Calculated properties

r²SCAN+rVV10 gives LiLuTe2 [P-421m] a volume of 28.4 Å³ per atom.
r²SCAN+rVV10 gives AlSi$_{2}$Te$_{6}$Tl [P1] a volume of 33.2 Å³ per atom.
r2SCAN meta-GGA gives RuZn$_{2}$Zr$_{6}$ [P$\bar{6}$2m] a volume of 20.2 Å³ per atom.
r2SCAN meta-GGA predicts that Al$_{2}$Pt$_{3}$Y$_{2}$ [Pbam] has a volume of 18.7 Å³ per atom.
r2SCAN meta-GGA gives Hf$_{3}$N$_{6}$Zr$_{2}$ [C2/m] a volume of 12.6 Å³ per atom.
r²SCAN+U predicts that MnHAsO3 [C2/m] has a volume of 13.4 Å³ per atom.
r2SCAN meta-GGA gives Cu$_{2}$Mg$_{3}$Zr [P4/nmm] a volume of 18.1 Å³ per atom.
r2SCAN meta-GGA predicts that ordered Sr$_{0.5}$Ca$_{0.5}$Ru$_{2}$As$_{2}$ [Cmmm] has a volume of 18.9 Å³ per atom.
DFT (PBE) gives KLuO$_{2}$ [R$\bar{3}$m] a volume of 15.7 Å³ per atom.
r2SCAN meta-GGA predicts that N$_{3}$Ta$_{2}$Zn [Cm] has a volume of 10.4 Å³ per atom.
r2SCAN meta-GGA gives INaO$_{8}$Pt$_{2}$ [C2/m] a volume of 12.8 Å³ per atom.
HSEsol gives BaCu$_{2}$Se$_{4}$Si [Ama2] a volume of 24.0 Å³ per atom.
DFT (PBE) predicts that L21 CeCu₂In has a volume of 19.3 Å³ per atom. As measured, it has a volume of 19.57 Å³/atom (diffraction).
DFT (PBE) gives P$_{2}$S$_{6}$Zr [P4$_{2}$/m] a volume of 25.3 Å³ per atom.
r2SCAN meta-GGA predicts that BeMoO$_{4}$ [C222$_{1}$] has a volume of 19.3 Å³ per atom.
r2SCAN meta-GGA gives Fe2CoSi [P4/nmm] a volume of 10.9 Å³ per atom.
r2SCAN meta-GGA gives FeIr$_{6}$Mn$_{3}$ [I4/mmm] a volume of 13.7 Å³ per atom.
r²SCAN+D3 predicts that C [Fmmm] has a volume of 8.9 Å³ per atom. When it is measured, the volume is 8.74 Å³/atom (diffraction).
r²SCAN+rVV10 gives Al$_{3}$CrH$_{4}$O$_{8}$ [Pm] a volume of 7.2 Å³ per atom.
r2SCAN meta-GGA predicts that Ag$_{2}$Al$_{3}$IrLu$_{3}$ [P$\bar{6}$2m] has a volume of 19.7 Å³ per atom.
r2SCAN meta-GGA gives B2O3 [C2] a volume of 16.7 Å³ per atom. In experiments on B2O3 (P3121), the volume is 9.05 Å³/atom (diffraction).
r²SCAN+rVV10 predicts that ArF$_{4}$Ni [P2$_{1}$/c] has a volume of 15.2 Å³ per atom.
r2SCAN meta-GGA predicts that Ac$_{3}$NS$_{3}$ [Pmmn] has a volume of 28.4 Å³ per atom.
DFT (PBE) gives double perovskite La$_{2}$NaO$_{6}$Ru a volume of 13.7 Å³ per atom. When La2NaO6Ru (P21/c) is measured, the volume is 13.24 Å³/atom (diffraction).
DFT (PBE) gives BC [P6$_{3}$mc] a volume of 6.8 Å³ per atom.
r²SCANh gives MgSe$_{2}$Sr [R$\bar{3}$m] a volume of 25.2 Å³ per atom.
HSE06+D3 predicts that 2H-AuAlO2 [P63/mmc] has a volume of 10.8 Å³ per atom.
r2SCAN meta-GGA predicts that BLiO$_{2}$ [P4$_{1}$2$_{1}$2] has a volume of 7.3 Å³ per atom. Experimentally, BLiO2 (P21/c) has a volume of 9.26 Å³/atom (diffraction).
r²SCANh gives Cl$_{3}$CrRb [Cmcm] a volume of 26.7 Å³ per atom.
r²SCAN+rVV10 gives BeCs$_{4}$P$_{2}$ [R$\bar{3}$m] a volume of 39.6 Å³ per atom.
r²SCANh gives Hf$_{8}$La$_{5}$Lu$_{3}$O$_{28}$ [C2] a volume of 13.8 Å³ per atom.
r²SCAN+rVV10 gives Cl$_{5}$PbY [P6$_{3}$/mmc] a volume of 25.7 Å³ per atom.